DFT results

DFT (PBEsol) predicts that tetragonal SrVAlS4 (P4/nbm, tetragonal) has a formation energy per atom of -1.26 eV per atom. PET-OMat-S (machine-learned potential) gives Nb2Mo3 (C2/m) a formation energy per atom of -0.06 eV per atom. rMS-RPBEl gives tetragonal GdCo9Si2 (I41/amd, tetragonal) (remark: doubtful: it includes the strain energy of another functional's geometry) a formation energy per atom of -0.26 eV per atom. r2SCAN meta-GGA gives orthorhombic Ag2S (P212121, orthorhombic) a formation energy per atom of -0.12 eV per atom. Measurements on Ag2S (P21/c) find a formation enthalpy of -32 kJ/mol (298 K, thermochemical tables). DFT (PBEsol) predicts that trigonal ordered Sn0.5Si0.375Ge0.125 (P3m1, trigonal) has a formation energy per atom of 0.09 eV per atom. r2SCAN meta-GGA predicts that orthorhombic BaSr2Y3Ag3In3 (Imm2, orthorhombic) (remark: doubtful: it includes the strain energy of another functional's geometry) has a formation energy per atom of -0.34 eV per atom. PET-OMAD-S (machine-learned potential) predicts that Pb3ZnSTe2Se (Pm) has a formation energy per atom of -0.38 eV per atom. DFT (PBEsol) predicts that imiterite (Ag2HgS2) (P21/c, monoclinic) has a formation energy per atom of -0.10 eV per atom. HSE06 hybrid DFT gives tetragonal Zn3SSe2 (I-4m2, tetragonal) a formation energy per atom of -0.90 eV per atom. BEEF-vdW predicts that triclinic ZrTiZn4Al10 (P-1, triclinic) (remark: doubtful: it includes the strain energy of another functional's geometry) has a formation energy per atom of -0.16 eV per atom. SOGGA gives NP-LaPdSn (remark: doubtful: it includes the strain energy of another functional's geometry) a formation energy per atom of -0.94 eV per atom. HSE06 hybrid DFT gives mullite-type Bi2Al4O9 a formation energy per atom of -2.50 eV per atom. HSE06 hybrid DFT predicts that monoclinic IrCo3Te8 (C2/m, monoclinic) (remark: doubtful: it includes the strain energy of another functional's geometry) has a formation energy per atom of -0.23 eV per atom. DFT-LDA gives monoclinic Pt4CuSn (C2/m, monoclinic) (remark: doubtful: it includes the strain energy of another functional's geometry) a formation energy per atom of -0.16 eV per atom. HSE06 hybrid DFT gives orthorhombic Ni4CuRhAl8 (Cmmm, orthorhombic) a formation energy per atom of -0.17 eV per atom. DFT (PBEsol) gives MnAu6Ag2 (C2/m) a formation energy per atom of -0.05 eV per atom. r2SCAN meta-GGA gives monoclinic TaNbAsP (Cm, monoclinic) a formation energy per atom of -0.88 eV per atom. DFT (PBEsol) predicts that hexagonal Sr2Zn3Al (P-6m2, hexagonal) has a formation energy per atom of -0.19 eV per atom. vdW-DF2 gives Bi2Sb2AsP3 (Cm) (remark: doubtful: it includes the strain energy of another functional's geometry) a formation energy per atom of 0.17 eV per atom. GAM predicts that monoclinic Sc6Fe3Zn3BC2 (C2/m, monoclinic) (remark: doubtful: it includes the strain energy of another functional's geometry) has a formation energy per atom of 0.08 eV per atom. r2SCAN+rVV10 gives hexagonal YNi2In (P63/mmc, hexagonal) a formation energy per atom of -0.41 eV per atom. r2SCAN meta-GGA gives orthorhombic Ag5Cu (Amm2, orthorhombic) a formation energy per atom of 0.07 eV per atom. vdW-DF3-opt2 gives rhombohedral IrCu3 (R-3m, rhombohedral) (remark: doubtful: it includes the strain energy of another functional's geometry) a formation energy per atom of 0.06 eV per atom. DFT (PBEsol) predicts that monoclinic IrPtGe2 (P21/m, monoclinic) has a formation energy per atom of -0.46 eV per atom. TM predicts that HfCo2Ga (P63/mmc) (remark: doubtful: it includes the strain energy of another functional's geometry) has a formation energy per atom of -0.39 eV per atom. AM05 gives monoclinic BaScCuSe3 (P21/m, monoclinic) (remark: doubtful: it includes the strain energy of another functional's geometry) a formation energy per atom of -1.55 eV per atom. MACE-MPA-0+D3(BJ) (machine-learned potential) predicts that a 2D slab of rhombohedral MgAl2Se4 (R-3m, rhombohedral) (1 monolayer) has a formation energy per atom of -0.94 eV per atom. DFT (PBEsol) predicts that K2CdGeSe4 (I-4) has a formation energy per atom of -0.76 eV per atom. MACE-MPA-0 (machine-learned potential) predicts that K2Hf2BrCl5 (Amm2) has a formation energy per atom of -1.54 eV per atom. HSE06 hybrid DFT predicts that TiNb2Ga2 (P4/mbm) (remark: doubtful: it includes the strain energy of another functional's geometry) has a formation energy per atom of -0.46 eV per atom. r2SCAN meta-GGA predicts that Ta2Nb2V3C7 (R-3m) has a formation energy per atom of -0.62 eV per atom. MS1 gives monoclinic WMoSSe3 (P2/m, monoclinic) (remark: doubtful: it includes the strain energy of another functional's geometry) a formation energy per atom of -0.61 eV per atom.